In experiments on CaS (Fm-3m), the highest zone-centre phonon is 229 cm⁻¹ (single crystal, infrared reflection). Within DFT-PBEsol, CaS (calcium sulfide) (#160) (remark: without LO-TO splitting) is found to have a highest zone-center phonon of 291 cm-1.

In7As2Sb5 (#160) was studied in PET-OMAD-S+D3(BJ) (machine-learned potential), where its lowest optical phonon at the zone centre (negative if imaginary) equals 20.09 cm⁻¹, its mean lattice thermal conductivity at 300 K equals 6.334 W/(m K), its lattice thermal conductivity across the c axis at 300 K equals 6.539 W/(m K), its lattice thermal conductivity along the c axis at 300 K equals 5.922 W/(m K) and its mean lattice thermal conductivity at 300 K with a single isotope of each element equals 6.355 W/(m K).

Within HISS, MgHgZnSe3 (magnesium mercury zinc selenide) (#8) is found to have a calculated smallest direct gap of 2.114 eV and a hole mass (harmonic mean over directions) of 0.357 m_e.

Cs2MgZnAg2Se4 (#21) was studied in DFT (LDA) (remark: doubtful), where its hole mass (harmonic mean over directions) equals 0.648 m_e.